Simulation summary

Task: estimate the HISS result for a neutral boron vacancy (V(B)) (next to 2 N) in B3NPAs (Cm) (24-atom simulation cell).
Answer: density of states within about 0.4 eV of the Fermi level 0.104 states/eV per atom

Task: estimate the LDA result for a neutral nitrogen vacancy (V(N)) (site 3 of 3) in Al2Ga2N3P (R3m) (32-atom simulation cell).
Answer: density of states within about 0.4 eV of the Fermi level 0.168 states/eV per atom

Task: estimate the GGA-PBEsol result for Nb2Cu3O8 (P-1) (remark: not the ground state; doubtful: the moment doesn't fit the electron count, so bands are partly filled on this k-mesh).
Answer: density of states within about 0.4 eV of the Fermi level 0.295 states/eV per atom, spin polarisation near the Fermi level -8.53 % and largest spin moment on one atom 0.541 μB
Experiment gives it an ordered moment of 0.89 μB (triclinic, polar helicoidal magnetic phase, powder, for Cu, 1.6 K).

Q: What does SCAN give for tin at the gallium position (Sn(Ga)) in AlGaHf (P4/nmm) (site fraction 1/8)?
A: The density of states within about 0.4 eV of the Fermi level is 0.404 states/eV per atom.

Task: estimate the vdW-DF3-opt1 result for FeNiAl2 (P4/mmm).
Answer: density of states within about 0.4 eV of the Fermi level 0.630 states/eV per atom

Q: What does rMS-RPBEl give for Pb substituting for Ti in Ti4O5 (I4/m) (1 in 16)?
A: The density of states within about 0.4 eV of the Fermi level is 0.440 states/eV per atom.

Task: estimate the GGA-PBEsol result for Cu4ZnAl3 (Pmma).
Answer: density of states within about 0.4 eV of the Fermi level 0.209 states/eV per atom

Q: What does r²SCAN give for a neutral barium vacancy (V(Ba)) in RuY3Ba (P63/mmc) (30-atom simulation cell)?
A: The density of states within about 0.4 eV of the Fermi level is 0.957 states/eV per atom.

Q: What does HSE give for iron at the cobalt position (Fe(Co)) (site 5 of 5) in Co5Rh3Ru2 (P3m1) (Fe doping level: 20%)?
A: The density of states within about 0.4 eV of the Fermi level is 0.523 states/eV per atom, the spin polarisation near the Fermi level is -10.38 %, the net spin moment of the cell is 13.52 μB and the largest spin moment on one atom is 3.467 μB.

Q: What does MS-B86bl give for a neutral tin vacancy (V(Sn)) (4-fold site) in Sn2In3Au4Sb (P3m1) (30-atom simulation cell)?
A: The density of states within about 0.4 eV of the Fermi level is 0.378 states/eV per atom.

Q: What does HSE give for bismuth at the cobalt position (Bi(Co)) in CoTiSi (P-62m) (site fraction 1/9)?
A: The density of states within about 0.4 eV of the Fermi level is 0.320 states/eV per atom.

Q: What does OFR2 give for tin at the antimony position (Sn(Sb)) (site 3 of 3) in GaBPSb (Cm) (site fraction 1/6)?
A: The density of states within about 0.4 eV of the Fermi level is 0.104 states/eV per atom.

Task: estimate the r²SCAN result for Ni5CoRu6W2Ti2 (I-42m).
Answer: density of states within about 0.4 eV of the Fermi level 0.840 states/eV per atom and energy of mixing from TiWRu3Co3 and TiWRu3Ni3 in the P-4m2 structure -0.220 meV/atom

Task: estimate the vdW-DF-cx result for PbSn4In3Co4 (Amm2).
Answer: density of states within about 0.4 eV of the Fermi level 0.791 states/eV per atom

Q: What does r²SCAN give for Mo3ZrS7Cl (P1) (middle pair)?
A: The density of states within about 0.4 eV of the Fermi level is 0.162 states/eV per atom.

Task: estimate the optB88-vdW result for NbTa2TiC4 (R3m).
Answer: density of states within about 0.4 eV of the Fermi level 0.326 states/eV per atom

Q: What does HSE give for tellurium at the sulfur position (Te(S)) in Pd3S (Cmcm) (Te doping level: 12.5%)?
A: The density of states within about 0.4 eV of the Fermi level is 0.288 states/eV per atom.

Q: What does rev-vdW-DF2 give for Sc5Si2Bi (Fmmm)?
A: The density of states within about 0.4 eV of the Fermi level is 1.175 states/eV per atom.

Task: estimate the r²SCAN result for silicon at the carbon position (Si(C)) in delta-WC (Si doping level: 12.5%).
Answer: density of states within about 0.4 eV of the Fermi level 0.183 states/eV per atom

Task: estimate the LDA result for sulfur at the nitrogen position (S(N)) in In3La9N2 (P-3m1) (site fraction 1/4).
Answer: density of states within about 0.4 eV of the Fermi level 0.867 states/eV per atom

Q: What does HSE give for PdSr3Ba (Pm-3m)?
A: The density of states within about 0.4 eV of the Fermi level is 0.704 states/eV per atom, the shear modulus (Hill average) is 10.28 GPa, the Young's modulus (Hill average) is 25.86 GPa, the elastic constant C11 is 32.65 GPa, the elastic constant C12 is 10.36 GPa and the elastic constant C44 is 9.74 GPa.

Task: estimate the r²SCAN result for PdScY (Pnma).
Answer: density of states within about 0.4 eV of the Fermi level 1.031 states/eV per atom

Task: estimate the GGA-PBEsol result for vanadium at the silicon position in A15 Mo3Si (Pm-3n) (site fraction 1/8).
Answer: density of states within about 0.4 eV of the Fermi level 0.579 states/eV per atom

Task: estimate the GGA-PBEsol result for aluminum at the platinum position (Al(Pt)) (next to 3 Pt and 3 Te) in mitrofanovite Pt3Te4 (site fraction 1/12).
Answer: density of states within about 0.4 eV of the Fermi level 0.378 states/eV per atom

Q: What does HSE give for a neutral zinc vacancy (V(Zn)) (site 1 of 3) in Zn6Ag6Sr (C2/m) (26-atom simulation cell)?
A: The density of states within about 0.4 eV of the Fermi level is 0.297 states/eV per atom.

Task: estimate the HSE result for SnGa3Au4Ba2 (P-4m2).
Answer: density of states within about 0.4 eV of the Fermi level 0.402 states/eV per atom

Task: estimate the vdW-DF3-opt1 result for copper at the nickel position (Cu(Ni)) in NiRu5 (R32) (site fraction 1/4).
Answer: density of states within about 0.4 eV of the Fermi level 0.980 states/eV per atom

Task: estimate the r²SCAN result for magnesium at the bismuth position (Mg(Bi)) in BiAuOS (Cmme) (site fraction 1/8).
Answer: density of states within about 0.4 eV of the Fermi level 0.123 states/eV per atom

Q: What does r²SCAN give for a neutral silver vacancy (V(Ag)) (6-fold site) in Pb2Ag5O6 (P-31m) (26-atom simulation cell)?
A: The density of states within about 0.4 eV of the Fermi level is 0.068 states/eV per atom.

Task: estimate the HSE12s result for W3Ge (Pm-3n).
Answer: density of states within about 0.4 eV of the Fermi level 0.383 states/eV per atom

Task: estimate the EV93 result for a neutral copper vacancy (V(Cu)) (site 2 of 3) in Cu5Na8O10 (Cm) (46-atom simulation cell).
Answer: density of states within about 0.4 eV of the Fermi level 0.236 states/eV per atom, spin polarisation near the Fermi level 43.95 %, net spin moment of the cell 2.987 μB and largest spin moment on one atom 0.319 μB

Q: What does r²SCAN+SOC give for a neutral gold vacancy (V(Au)) (site 2 of 4) in BiCu4Au8 (C2/m) (26-atom simulation cell)?
A: The density of states within about 0.4 eV of the Fermi level is 0.355 states/eV per atom.